Calculated properties

Measurements on HgTe (F-43m) at ambient pressure find a volume of 33.70 Å³/atom (diffraction). LDA gives HgTe [F-43m] (at 6 GPa) an average volume per atom of 30.5 A^3/atom.
r²SCAN predicts that Ti$_6$CuPd [Pm$\bar{3}$] has an average volume per atom of 15.7 A^3/atom.
SevenNet-0 (machine-learned potential) gives Y$_2$TeSe$_3$ [P$\bar{4}$m2] an average volume per atom of 25.0 A^3/atom.
Experimentally, Rb2TeO3 (C2/m) has a volume of 22.73 Å³/atom (diffraction). r2SCAN+SOC predicts that Rb$_2$TeO$_3$ [P321] has an average volume per atom of 23.0 A^3/atom.
HSE06 predicts that Ta$_3$Hg [Pm$\bar{3}$n] has an average volume per atom of 18.3 A^3/atom.
GGA-PBEsol predicts that CsPbO$_6$I [P312] has an average volume per atom of 19.3 A^3/atom.
LDA predicts that ε-InSe [P-6m2] (+1.6% uniaxial strain along [0001]) has an average volume per atom of 27.9 A^3/atom.
HISS+SOC gives BeCuAgSnTe$_4$ [I$\bar{4}$] an average volume per atom of 28.4 A^3/atom.
r²SCAN predicts that Zn$_2$Hg$_4$Se$_5$Te [P3m1] ((10$\bar{1}$0) biaxial strain, ε = +2%) has an average volume per atom of 28.7 A^3/atom.
r²SCAN gives Zr5In [P-62m] an average volume per atom of 23.0 A^3/atom.
PET-MAD-S 1.6+D3(BJ) (machine-learned potential) gives Cs2NaLuCl6 double perovskite [Fm-3m] an average volume per atom of 29.3 A^3/atom.
HSE12 gives Cs$_2$SrPbBi$_2$ [P$\bar{4}$m2] an average volume per atom of 47.9 A^3/atom.
PET-OMat-S (machine-learned potential) gives Cs$_2$CaMnBr$_6$ [P$\bar{3}$m1] an average volume per atom of 37.7 A^3/atom.
mBEEF gives Hg$_3$ZnSTe$_3$ [R3m] an average volume per atom of 31.0 A^3/atom.
LDA gives InGe$_2$ [C2/m] an average volume per atom of 20.4 A^3/atom.
When unstrained MgMoN2 (P63/mmc) is measured, the volume is 9.68 Å³/atom (298 K, diffraction). GGA-PBEsol predicts that MgMoN$_2$ [P6$_3$/mmc] (ε_[11$\bar{2}$0] = -0.8%, uniaxial) has an average volume per atom of 9.5 A^3/atom.
r2SCAN+D3(BJ)-ATM gives Na$_3$VS$_2$Se$_2$ [Cmm2] an average volume per atom of 40.2 A^3/atom.
EAM (force field) gives TaPt$_8$ [I4/mmm] (ε_[100] = -1.6%, uniaxial) an average volume per atom of 15.3 A^3/atom.
GGA-PBEsol predicts that rhombohedral YSrB₂O₆ [R3̄] has an average volume per atom of 13.1 A^3/atom.
r²SCAN gives TaV$_5$Sn$_6$ [Immm] an average volume per atom of 20.3 A^3/atom.
SevenNet-0 (machine-learned potential) gives Rb$_2$ThPbSeS$_3$ [Pm] an average volume per atom of 31.9 A^3/atom.
SevenNet-0 (machine-learned potential) gives NbCrMo [Imma] an average volume per atom of 15.5 A^3/atom.
GGA-PBEsol gives Cu6TaVSe8 [P-4m2] an average volume per atom of 21.4 A^3/atom.
As measured, CaAuP (P63/mmc) has a volume of 20.47 Å³/atom (diffraction). GGA-PBEsol gives CaAuP [P63/mmc] an average volume per atom of 20.3 A^3/atom.
r2SCAN+SOC gives PbSnSe$_2$ [P4/mmm] ((001) biaxial strain, ε = +0.8%) an average volume per atom of 28.6 A^3/atom.
r²SCAN gives Au$_7$Cu [Fm$\bar{3}$m] an average volume per atom of 16.9 A^3/atom.
r²SCAN gives Li$_2$CuNi$_5$ [I4/mmm] an average volume per atom of 10.7 A^3/atom.
PET-MAD-S 1.6 (machine-learned potential) predicts that CsRbLiInH6 [P3m1] (-1.6% biaxial strain in the (0001) plane) has an average volume per atom of 16.6 A^3/atom.
PET-MAD-S 1.6 (machine-learned potential) predicts that In$_3$Ga$_4$P$_4$As$_3$ [R3m] has an average volume per atom of 23.6 A^3/atom.
GGA-PBEsol predicts that La$_2$ScGa$_2$ [Immm] has an average volume per atom of 25.6 A^3/atom.
PET-MAD-S 1.6+D3(BJ) (machine-learned potential) predicts that Fr$_2$TiCl$_6$ [Fm$\bar{3}$m] has an average volume per atom of 29.7 A^3/atom.
HSE06 predicts that Ti3Ir2NiZnAl2 [Amm2] has an average volume per atom of 14.5 A^3/atom.